Calculations on TaTiN in P4/nmm (+1% biaxial strain in the (100) plane) with DFT (PBE) yield a volume of 12.9 Å3/atom.
With GFN1-xTB (tight binding), we obtain for TiW2NbS8 in #156 (-2% (0001) biaxial strain) a volume of 16.1 Å3/atom.
With GFN1-xTB (tight binding), we obtain for SiGe in Cm (+3.6% biaxial strain in the (001) plane) a volume of 24.1 Å3/atom.
With r2SCAN+rVV10, we obtain for Si7C9 in #25 a volume of 13.3 Å3/atom.
With DFT (PBE), we obtain for PbSb2O6-type SrSb2O6 in P-31m (+3% biaxial strain in the (0001) plane) a volume of 15.6 Å3/atom. Experimentally, unstrained SrSb2O6 (P-31m) has a volume of 14.35 Å³/atom (294 K, diffraction).
With DFT (PBE), we obtain for Mg2AuGe in #216 a volume of 19.2 Å3/atom.
With DFT (PBEsol), we obtain for calcite-type VBO3 in R-3c a volume of 8.8 Å3/atom. In the lab, VBO3 (R-3c) shows a volume of 8.64 Å³/atom (diffraction).
Calculations on Hg3Se2Te in #164 with WC yield a volume of 23.6 Å3/atom.
With DFT (r2SCAN), we obtain for Ta2WCN2 in #6 (+2.4% [001] uniaxial strain) a volume of 11.5 Å3/atom.
Calculations on Hf3TiO8 in #71 (-3% [100] uniaxial strain) with DFT (PBEsol) yield a volume of 11.7 Å3/atom.
With PBE+D3(BJ), we obtain for TaW2MoSe8 in #25 (+2% (010) biaxial strain) a volume of 20.8 Å3/atom.
Calculations on TaNb4N5 in P-6m2 with MACE-MPA-0 (machine-learned potential) yield a volume of 10.9 Å3/atom.
Calculations on Mg3Al2N4 in #15 (+2.4% [100] uniaxial strain) with PET-OMAD-S (machine-learned potential) yield a volume of 10.9 Å3/atom.
Calculations on BaSrTi2O6 in Amm2 with PET-OMAD-S+D3(BJ) (machine-learned potential) yield a volume of 11.9 Å3/atom.
Calculations on SnSbF in P-6m2 (at 2 GPa) with DFT (LDA) yield a volume of 19.2 Å3/atom.
Calculations on TiO2 in P3221 with GFN1-xTB (tight binding) yield a volume of 17.0 Å3/atom. Experiment gives TiO2 (P42/mnm) a volume of 10.39 Å³/atom (300 K, diffraction).
With DFT (PBE), we obtain for MoNi4 in #87 (+1.5% (001) biaxial strain) a volume of 11.8 Å3/atom. Experimentally, unstrained MoNi4 (I4/m) has a volume of 11.66 Å³/atom (diffraction).
With DFT (PBE), we obtain for TaVCSi in #160 (under 10 GPa pressure) a volume of 12.4 Å3/atom.
With PET-OMAD-S+D3(BJ) (machine-learned potential), we obtain for CuBiAsCl in #160 (under 1 GPa pressure) a volume of 24.4 Å3/atom.
With DFT (PBEsol), we obtain for RuCoNi2 in #160 a volume of 11.2 Å3/atom.
With PBE+D3(BJ), we obtain for AlGaN2 in #123 a volume of 8.9 Å3/atom.
Calculations on In2AlAs2Sb in P3m1 (at 3 GPa) with DFT (LDA) yield a volume of 26.5 Å3/atom.
Calculations on Pt2CoNiSi4 in Pm (at 12 GPa) with DFT (PBE) yield a volume of 12.9 Å3/atom.
With DFT (r2SCAN), we obtain for HfTiVN3 in #156 a volume of 10.0 Å3/atom.